Computed values

| Crystal | Space group | Case | Theory | Volume [Å³/atom] | experiment |
|---|---|---|---|---|---|
| VW3CN3 | P3m1 | - | SevenNet-l3i5 (machine-learned potential) | 10.1 | - |
| tetragonal FeRh3Ga2 | P4/mmm, #123 | - | PET-OMat-S (machine-learned potential) | 13.8 | - |
| tetragonal Ti4IrAg | P4/mmm, #123 | P = 2 GPa | vdW-DF3-opt2 | 15.9 | - |
| PbCdSn2Se4 | P2/m | - | PET-MAD-S 1.6 (machine-learned potential) | 26.8 | - |
| tetragonal Ga2CS | P-4m2, #115 | - | PET-OMAD-S+D3(BJ) (machine-learned potential) | 15.3 | - |
| tetragonal HfNb3N4 | I4/mmm, #139 | - | BEEF-vdW | 11.1 | - |
| trigonal In4NP2Bi | P3m1, #156 | - | r2SCAN | 25.7 | - |
| tetragonal Ta2CrRu | P4/mmm, #123 | - | PBEsol | 14.9 | - |
| Ca3Pd2Au | P4/mmm | - | MACE-MPA-0 (machine-learned potential) | 22.6 | - |
| monoclinic PtAu5 | C2/m, #12 | P = 12 GPa | HSE12 | 16.1 | - |
| rhombohedral AuCuBr6 | R-3, #148 | - | r2SCAN | 27.0 | - |
| tetragonal CsRbGeCl4 | I4mm, #107 | uniaxial strain ε = +1% along [110] | PET-MAD-S 1.6 (machine-learned potential) | 33.1 | - |
| cubic Ga2Si2O7 | Fd-3m, #227 | - | r2SCAN | 8.6 | - |
| tetragonal ordered PbS0.4Se0.6 | I4/mmm, #139 | - | HSE06 | 28.3 | - |
| V3Ag | Cmmm | - | SevenNet-l3i5 (machine-learned potential) | 14.9 | - |
| BaPdInZn2 | I4mm | - | r2SCAN | 23.6 | - |
| cubic Ti6PtPd | Pm-3, #200 | - | SCAN+rVV10 | 15.7 | - |
| trigonal Ca3Se2Te | P-3m1, #164 | - | PET-OMAD-S (machine-learned potential) | 27.1 | - |
| cubic La2InSi | Fm-3m, #225 | - | rMS-RPBEl | 28.1 | - |
| SrAgZnGa2 | I-4m2 | - | rVV10 | 22.1 | - |
| tetragonal Ti3Au | P4/mmm, #123 | biaxially strained by +2% in the (001) plane | PBEsol | 16.5 | unstrained Ti3Au (Pm-3m): volume 17.83 Å³/atom (diffraction) |
| trigonal ordered GaTe0.75Se0.25 | P3m1, #156 | P = 3 GPa | PET-OMat-S+D3(BJ) (machine-learned potential) | 26.3 | - |
| monoclinic Ga2BAlN3As | Pm, #6 | - | BLYP | 12.6 | - |
| orthorhombic Au2CdHfSe2Te2 | Fmm2, #42 | - | r²SCAN+D3(BJ) | 29.3 | - |